Calculated properties

With SevenNet-0 (machine-learned potential), we obtain for CoIrAgCu [Pmm2] an atomic volume of 14 Å³ per atom.
Calculations on SnS2 [R-3m] with LDA yield an atomic volume of 22 Å³ per atom.
Calculations on VS₂H [R3m] (+3% strain applied along the [11̄00] axis) with r²SCAN+D3(BJ) yield an atomic volume of 13 Å³ per atom.
With GGA-PBEsol, we obtain for Sn₄Si₃ [R3m] ((0001) biaxial strain, ε = +2%) an atomic volume of 29 Å³ per atom.
Calculations on LuBiO₂ [R3̄m] (+1.5% strain applied along the [0001] axis) with GGA-PBEsol yield an atomic volume of 17 Å³ per atom.
Calculations on CuInSn₂O₆ [R3] with MACE-MPA-0 (machine-learned potential) yield an atomic volume of 13 Å³ per atom.
Calculations on Nb3Si2 [P4/mbm] with r²SCAN+D3(BJ) yield an atomic volume of 16 Å³ per atom.
With r²SCAN+D3(BJ), we obtain for AlSF [P1̄] an atomic volume of 17 Å³ per atom.
With HSE06+D3, we obtain for carbon dioxide [P4₂/mnm] (at 2 GPa) an atomic volume of 13 Å³ per atom. Experiment gives CO2 (Pa-3) at ambient pressure a volume of 14.82 Å³/atom (150 K, diffraction).
Calculations on HfTaW₂C₄ [C2/m] ((001) biaxial strain, ε = +1.6%) with PET-OMat-S (machine-learned potential) yield an atomic volume of 11 Å³ per atom.
With GGA-PBEsol, we obtain for InHfZr₄N₄ [Cm] an atomic volume of 14 Å³ per atom.
With PET-OMat-S (machine-learned potential), we obtain for RuCu₈ [I4/mmm] an atomic volume of 12 Å³ per atom.
Calculations on Mg₂Y₃ [P4/mmm] with GGA-PBEsol yield an atomic volume of 27 Å³ per atom.
With rVV10, we obtain for CCl₂OS [P2₁/c] an atomic volume of 21 Å³ per atom. Measurements on it find a volume of 22.16 Å³/atom (130 K, diffraction).
Calculations on Ga₂Al₃P₅ [R3m] with PET-OMat-S (machine-learned potential) yield an atomic volume of 21 Å³ per atom.
With GGA-PBEsol, we obtain for Ta2Nb2MoP5 [P-6m2] an atomic volume of 15 Å³ per atom.